First-principles data

Formula, Space group, System, Method, Remark, Result, experiment
GaAlP₂, "Cm, no. 8", -, PBEsol+D3(BJ), doubtful, electron effective mass 0.34 mₑ, -
MoB2, P63/mmc, -, PBEsol, -, average volume per atom 9.0 Å3/atom, MoB2 (P6/mmm): volume 8.36 Å³/atom (diffraction)
Ga₅P₄As, "I-4, no. 82", -, r²SCAN, -, θ_D from the mean sound velocity 428.2 K, -
SnSi11, C222, +0.8% biaxial strain in the (001) plane, PBEsol, -, average volume per atom 16.3 Å3/atom, -
SrCaFe2O6, P4/mmm, -1.5% biaxial strain in the (100) plane, PBE, -, average volume per atom 10.9 Å3/atom, -
MgCd₂ZnO₄, "P3m1, no. 156", -3% (0001) biaxial strain, MACE-MPA-0+D3(BJ) (machine-learned potential), -, average volume per atom 13.7 Å3/atom, -
Ta3Ge4Si2, C2, -, optB86b-vdW, -, density of states within about 0.2 eV of the Fermi energy 0.385 states/eV per atom, -
YScInN₃, "P3m1, no. 156", -, PBE0, -, calculated smallest valence-to-conduction band gap at the same k-point 3.920 eV, -
SnGe₃Se₄, "Pm, no. 6", uniaxial strain ε = -2% along [100], r²SCAN, doubtful, harmonic mean of the directional hole effective masses 0.373 mₑ, -
Li₄RhH₄, "I4/m, no. 87", -, PBEsol, -, heat of formation -0.44 eV per atom, -
Sc₂YN₃, "P-3m1, no. 164", -, PBE, without LO-TO splitting, highest-frequency Γ mode without LO–TO splitting 602 cm⁻¹, -
cubic CsSnBr₃, "Pm-3m, no. 221", -, LDA, doubtful: the gap is so narrow that the bands may be inverted, harmonic mean of the directional hole effective masses 0.026 mₑ, -